First-principles data

AgInRuH6 [P312] (keeping the KInRuH6 lattice) was studied in DFT-HSE06 (remark: doubtful: this method may have relaxed the cell to another structure than the given one; without LO-TO splitting), where its ω_max(Γ) equals 1781 cm^-1. CaAu2P4 [I4/mmm] was studied in SevenNet-0 (machine-learned potential) (remark: doubtful: it relaxed to a cell whose proportions differ from the given one's by over 8%; without LO-TO splitting), where its ω_max(Γ) equals 382 cm^-1. Within PET-OMAD-S (machine-learned potential), ordered Cd0.625Hg0.125Zn0.25S [P3m1] (remark: without LO-TO splitting) is found to have an ω_max(Γ) of 326 cm^-1. PbCl4 [C2/c] was studied in LDA+SOC (remark: without LO-TO splitting), where its ω_max(Γ) equals 331 cm^-1. PdCoO2 delafossite was studied in MACE-MPA-0 (machine-learned potential) (remark: without LO-TO splitting), where its ω_max(Γ) equals 525 cm^-1. When it is measured, the highest zone-centre phonon is 730 cm⁻¹ (delafossite, single crystal). Within DFT-PBEsol, In2Al5As4Bi3 [R3m] (under uniaxial strain of +0.8% in the [1-100] direction) (remark: without LO-TO splitting) is found to have an ω_max(Γ) of 349 cm^-1. Within PET-MAD-S 1.6 (machine-learned potential), ordered Ga0.5Al0.5As0.25Sb0.75 [P3m1] (biaxially strained by -2% in the (11-20) plane) (remark: without LO-TO splitting) is found to have an ω_max(Γ) of 345 cm^-1. ordered Cd0.75Hg0.25Te [R3m] (under uniaxial strain of +1.5% in the [1-100] direction) was studied in DFT-HSE06 (remark: without LO-TO splitting), where its ω_max(Γ) equals 154 cm^-1. ordered BeSe0.5Te0.5 [I-42d] (biaxially strained by +1.5% in the (100) plane) was studied in DFT-r2SCAN (remark: without LO-TO splitting), where its ω_max(Γ) equals 559 cm^-1. ZrAlZn [I4mm] was studied in DFT-r2SCAN (remark: without LO-TO splitting), where its ω_max(Γ) equals 273 cm^-1. In4GaAs4Sb [I-4m2] (+0.75% biaxial strain in the (001) plane) was studied in PET-OMAD-S (machine-learned potential) (remark: without LO-TO splitting), where its ω_max(Γ) equals 228 cm^-1. Within HISS+SOC, KAuBr2 [P6_3/mmc] (keeping the KAuCl2 lattice) (remark: without LO-TO splitting) is found to have an ω_max(Γ) of 280 cm^-1. Within PET-OMat-S (machine-learned potential), HfIr2Ga [I4/mmm] ((001) biaxial strain, ε∥ = -2.4%, ε⊥ = 0) (remark: without LO-TO splitting) is found to have an ω_max(Γ) of 212 cm^-1. YSc2InN [P4/mmm] was studied in PET-OMAD-S (machine-learned potential) (remark: without LO-TO splitting), where its ω_max(Γ) equals 478 cm^-1. SrBr2 [P4_2/mnm] was studied in DFT-PBEsol (remark: without LO-TO splitting), where its ω_max(Γ) equals 145 cm^-1. Within DFT-PBEsol, Pb3GeS4 [Amm2] (remark: without LO-TO splitting) is found to have an ω_max(Γ) of 297 cm^-1. Co2NiSn2 [R3m] was studied in DFT-PBEsol (remark: without LO-TO splitting), where its ω_max(Γ) equals 237 cm^-1. Within DFT-HSE06, InGa5As6 [P31m] (remark: without LO-TO splitting) is found to have an ω_max(Γ) of 272 cm^-1. TaMoCo2 [Cmmm] was studied in PET-OMAD-S (machine-learned potential) (remark: without LO-TO splitting), where its ω_max(Γ) equals 246 cm^-1. RbMg4P2As [P4/mmm] was studied in DFT-PBEsol (remark: without LO-TO splitting), where its ω_max(Γ) equals 347 cm^-1. Within DFT-PBEsol, BaCu2Si2N [I4/mmm] (remark: without LO-TO splitting) is found to have an ω_max(Γ) of 943 cm^-1. Within DFT-r2SCAN, VMoN [P4/nmm] (keeping the NbMoN lattice) (remark: without LO-TO splitting) is found to have an ω_max(Γ) of 547 cm^-1. Within DFT-PBEsol, Cu4SnPbS6 [Cm] (remark: without LO-TO splitting) is found to have an ω_max(Γ) of 325 cm^-1. MgPtIn [F-43m] was studied in DFT-r2SCAN (remark: without LO-TO splitting), where its ω_max(Γ) equals 231 cm^-1.